DFT results

When Bi4O7 (P-1) (+1% (001) biaxial strain) is calculated with PBEsol, the computed smallest valence-to-conduction band gap at the same k-point is 1.219 eV. When unstrained Bi4O7 (P-1) is measured, the band gap is 1.82 eV (powder, UV-vis diffuse reflectance).